compound  space group  case  measured  theory  remark  result
SrPdAgGe2  I-4m2  substitutional In on the Pd site (In_{Pd}), on 1 of 5 sublattice sites  -  DFT (r2SCAN)  -  lattice parameter along the a axis 4.455 Å; c 10.59 Å; average distance from the impurity site to the 4 nearest atoms 2.783 Å; relative variation of the volume per atom 2.170 %
Ba3Y4O9  R3  Pb substituting for Y (site 2 of 4), 1 in 8  -  DFT-PBEsol  -  lattice parameter along the a axis 6.072 Å; c 25.36 Å; average distance from the impurity site to the 6 nearest atoms 2.441 Å; relative variation of the volume per atom 1.117 %
ScHfN2  P4/mmm  substitutional vanadium on the Hf site, on 1 of 8 sublattice sites  -  DFT (r2SCAN)  -  lattice parameter along the a axis 3.179 Å; c 4.479 Å; average distance from the impurity site to the 6 nearest atoms 2.258 Å; relative variation of the volume per atom -0.911 %
Sr2Sc2O5  C2/m  -  -  hybrid DFT (HSE06)  -  lattice parameter along the a axis 11.53 Å; unit-cell edge length b 4.126 Å; c 6.095 Å; crystal density 4.300 g/cm³; mean nearest-neighbour distance 2.109 Å; lattice angle β of the conventional cell 113.2 degrees
SrCaAg3  Cmcm  -  -  DFT (r2SCAN)  -  lattice parameter along the a axis 4.074 Å; unit-cell edge length b 28.06 Å; c 4.681 Å
Sn7GeSi6  R3m  -  -  DFT (r2SCAN)  -  lattice parameter along the a axis 4.249 Å; c 73.64 Å
NiPbF6  R-3  -  a = 5.21, c = 14 Å (LiSbF6 type, 298 K)  DFT (r2SCAN)  -  lattice parameter along the a axis 5.105 Å; c 14.20 Å; crystal density 5.906 g/cm³; mean nearest-neighbour distance 1.993 Å; shortest nearest-neighbor distance 1.979 Å
B6P5Sb  Cm  -  -  DFT (r2SCAN)  -  lattice parameter along the a axis 17.12 Å; unit-cell edge length b 3.290 Å; c 5.715 Å
Ag5SnSe6  C2/m  -  -  DFT (r2SCAN)  -  lattice parameter along the a axis 6.930 Å; unit-cell edge length b 11.69 Å; c 6.892 Å
LiIrSn4  Fmmm  substitutional Ag on the Li site (Ag_{Li}), on 1 of 4 sublattice sites  -  DFT (r2SCAN)  -  lattice parameter along the a axis 9.393 Å; unit-cell edge length b 9.398 Å; c 11.45 Å; average distance from the impurity site to the 10 nearest atoms 2.955 Å; relative variation of the volume per atom 1.078 %
Mg2BN2Br  -  (010)-oriented slab, approximately 10 Å thick  -  DFT-PBEsol  -  lattice parameter along the a axis 6.456 Å; unit-cell edge length b 9.145 Å; mean nearest-neighbour distance 1.766 Å; vertical distance between the top and bottom atoms 8.606 Å
palmierite-type Ba3Nb2O8  -  -  a = 6.048, c = 21.289 Å (diffraction)  DFT-PBEsol  -  lattice parameter along the a axis 6.010 Å; c 21.17 Å
Rb2AgCuBr4Cl2  I4/mmm  substitutional S on the Cl site (S_{Cl}), on 1 of 8 sublattice sites  -  DFT-PBEsol  -  lattice parameter along the a axis 7.386 Å; c 9.888 Å; average distance from the impurity site to the 2 nearest atoms 2.334 Å; relative variation of the volume per atom -1.236 %
WMo2Al8  C2/m  substitutional Hg on the Al site (Hg_{Al}) (next to 8 Al, 3 Mo and 1 W), on 1 of 24 sublattice sites  -  DFT (r2SCAN)  -  lattice parameter along the a axis 9.222 Å; unit-cell edge length b 3.658 Å; c 10.01 Å; average distance from the impurity site to the 12 nearest atoms 2.815 Å; relative variation of the volume per atom 1.091 %
Ti6Ni7  R-3m  -  -  DFT (r2SCAN)  -  lattice parameter along the a axis 4.755 Å; c 25.84 Å; crystal density 6.873 g/cm³; mean nearest-neighbour distance 2.480 Å; shortest nearest-neighbor distance 2.357 Å
MoRu7  P-6m2  -  -  DFT (r2SCAN)  -  lattice parameter along the a axis 2.717 Å; c 17.22 Å; crystal density 12.12 g/cm³; mean nearest-neighbour distance 2.648 Å; shortest nearest-neighbor distance 2.630 Å
CrIr7  Fm-3m  substitutional Co on the Cr site (Co_{Cr}), on 1 of 4 sublattice sites  -  DFT (r2SCAN)  -  lattice parameter along the a axis 7.652 Å; average distance from the impurity site to the 12 nearest atoms 2.714 Å; relative variation of the volume per atom -0.321 %
C15 TiCo2  Fd-3m  Cd substituting for Ti, 1 in 8  -  DFT (r2SCAN)  -  lattice parameter along the a axis 6.599 Å; average distance from the impurity site to the 16 nearest atoms 2.800 Å; relative variation of the volume per atom 0.946 %
Nb3In  Pm-3n  substitutional Ni on the In site (Ni_{In}), on 1 of 8 sublattice sites  -  DFT (r2SCAN)  -  lattice parameter along the a axis 5.279 Å; average distance from the impurity site to the 12 nearest atoms 2.866 Å; relative variation of the volume per atom -1.567 %
Pd3AgS4  P42/m  -  -  DFT (r2SCAN)  -  lattice parameter along the a axis 6.662 Å; c 6.603 Å
YScCu2O4  P-3m1  substitutional Ag on the Cu site (Ag_{Cu}), on 1 of 8 sublattice sites  -  DFT-PBEsol  -  lattice parameter along the a axis 3.360 Å; c 11.39 Å; average distance from the impurity site to the 2 nearest atoms 2.004 Å; relative variation of the volume per atom 0.664 %
BaAu3Si  P4/nmm  -  a = 6.488, c = 5.305 Å (single crystal, single-crystal X-ray diffraction)  DFT (r2SCAN)  doubtful: the k-mesh, or the interpolation on it, may be too coarse  lattice parameter along the a axis 6.595 Å; c 5.239 Å
Y2Si2O7  P21/m  substitutional Cd on the Y site (Cd_{Y}), on 1 of 8 sublattice sites  -  DFT (r2SCAN)  -  lattice parameter along the a axis 5.042 Å; unit-cell edge length b 8.046 Å; c 7.363 Å; average distance from the impurity site to the 7 nearest atoms 2.410 Å; relative variation of the volume per atom 0.020 %
La3HfSb5  P63/mcm  substitutional Y on the La site (Y_{La}), on 1 of 12 sublattice sites  -  DFT (r2SCAN)  -  lattice parameter along the a axis 9.633 Å; c 6.401 Å; average distance from the impurity site to the 9 nearest atoms 3.338 Å; relative variation of the volume per atom -0.781 %